{"formula": "C15 Ni2Y", "xc": "GGA-PBEsol", "ρ [g/cm^3]": 7.767, "mean NN distance [angstrom]": 2.642, "a-axis length [angstrom]": 7.066, "average nearest-neighbor distance at the 6-coordinate Ni site [angstrom]": 2.498, "experiment": "a = 7.17 Å (diffraction)"}
{"formula": "triclinic C3Se8", "sg": "P-1", "case": "at p = 1 GPa", "xc": "r2SCAN+D3(BJ)", "a-axis length [angstrom]": 4.349, "cell length b [angstrom]": 9.609, "unit cell dimension c [angstrom]": 12.17, "ρ [g/cm^3]": 4.510, "mean NN distance [angstrom]": 1.903, "mean radius of the first coordination shell around the selenium site [angstrom]": 2.100}